DFT results

- GeSiC2 (space group P-6m2, #187): LDA volume 14 Å³ per atom
- zinc-blende gallium nitride (space group F-43m, #216): PBEsol volume 12 Å³ per atom [observed: GaN (P63mc): volume 11.52 Å³/atom (diffraction)]
- KO3Br (space group R3m, #160): PET-MAD-S 1.6 (machine-learned potential) volume 17 Å³ per atom [observed: volume 16.95 Å³/atom (diffraction)]
- silver iodide (space group F-43m, #216), zinc-blende starting geometry: LDA volume 32 Å³ per atom [observed: volume 34.31 Å³/atom (diffraction)]